Calculated properties

AlGaMgO4(11-20) [R3m, no. 160], film 4.8 angstroms in thickness by SCAN => VBM depth below vacuum 6.80 eV
PbSnTe3(11-20) [R3m, no. 160], film 6.5 angstroms in thickness by optB88-vdW => VBM depth below vacuum 4.97 eV
CdH2SnSr(11-20) [P3m1, no. 156], film 9.5 angstroms in thickness by DFT (r2SCAN) => VBM depth below vacuum 4.33 eV
beta-As2BaZn2(101), film 7.8 angstroms in thickness by DFT-PBE => VBM depth below vacuum 4.31 eV
MgO4Zn3(11-20) [P3m1, no. 156], film 6.5 angstroms in thickness by DFT-PBEsol => VBM depth below vacuum 5.92 eV
As2Ga3P(100) [I-4m2, no. 119], film 4.0 angstroms in thickness by r2SCAN+D3(BJ) => VBM depth below vacuum 5.49 eV
orthorhombic GeSe, free-standing 2D crystal, 1L by DFT (LDA) => VBM depth below vacuum 4.77 eV; vs measured: GeSe (orthorhombic (GeS-type, Pnma)): ionisation energy 5.47 eV (photoemission)
CdMgS4Zn2(11-20) [P3m1, no. 156], film 9.8 angstroms in thickness by revPBE => VBM depth below vacuum 5.95 eV